We ran DFT-PBE on Ga1 V3 (Cmmm) and found that its mean Fermi velocity is 2.724 10⁵ m/s and its energy relative to the P63/mmc structure is 10.24 meV/atom. We ran PET-OMat-S (machine-learned potential) on Li2 Mn1 N2 (P-3m1) ([1-100] axis strained uniaxially by -1.5%) and found that its volume is 8 Å³ per atom. As measured, CdSe (wurtzite, P63mc) has a bulk modulus of 53 GPa. When zinc-blende CdSe is calculated with RPBE, the bulk modulus is 39 GPa. We ran DFT-PBE on Hf4 S5 Se2 Te1 (Cm) (remark: doubtful: so small a gap may close between the k-points) and found that its calculated band gap is 0.0 eV. We ran DFT-PBE on cubic CsGeI3 and found that its shear modulus (Hill average) is 10.81 GPa, its Young's modulus (Hill average) is 26.96 GPa, its elastic constant C11 is 38.67 GPa, its elastic constant C12 is 7.37 GPa and its elastic constant C44 is 8.40 GPa. When O6 Sr2 Ti1 Zr1 (I4/m) is calculated with AM05+U, the volume is 13 Å³ per atom. When Hf1 N2 W1 (P-6m2) (constrained to the TiWN2 lattice) is calculated with DFT-PBE, the density of states within about 0.2 eV of the Fermi level is 0.206 states/eV per atom and the mean Fermi velocity is 3.122 10⁵ m/s. When Ge4 Hf1 Si4 Ti2 Zr1 (C222) ([010] axis strained uniaxially by -0.75%) is calculated with CHGNet 0.3.0 (machine-learned potential), the energy relative to the unstrained cell is 0.446 meV/atom and the uniaxial stress, positive in tension is -1.171 GPa. We ran MACE-MPA-0 (machine-learned potential) on Cr1 N6 Nb4 Ta1 (P3m1) and found that its volume is 11 Å³ per atom. When Ir1 O4 Sr2 (I41/acd) at ambient pressure is measured, the volume is 13.89 Å³/atom (diffraction). When Ir1 O4 Sr2 (I4/mmm) (under 1.5 GPa) is calculated with DFT (LDA), the volume is 13 Å³ per atom. We ran DFT-PBEsol on In1 Pd1 Sn4 Y2 (P4/mmm) (+3% strain along [110], no Poisson relaxation) and found that its mean distance to the nearest neighbour is 3.129 Å, its shortest distance from Y to its first shell of neighbours is 3.087 Å and its longest distance from Y to its first shell of neighbours is 3.351 Å. We ran SevenNet-0+D3(BJ) (machine-learned potential) on Li1 Na5 S6 (Amm2) and found that its formation energy is -1.0 eV per atom. We ran DFT-PBE on Nb1 O8 Si2 Y1 (I-4m2) (remark: without LO-TO splitting) and found that its highest zone-center phonon frequency is 1023 cm⁻¹. When CuPt-ordered InAlP2 (-2.4% isotropic strain within the (0001) plane) is calculated with DFT-PBEsol, the mean electron effective mass is 0.30 electron masses. When Ag3 Ta1 Ti2 (P4/mmm) is calculated with DFT-PBEsol, the calculated band gap is 0.0 eV. When In2 Mn1 Sr1 (I4/mmm) is calculated with DFT-PBE (remark: not the ground state), the net magnetic moment is 1.0 μB per atom.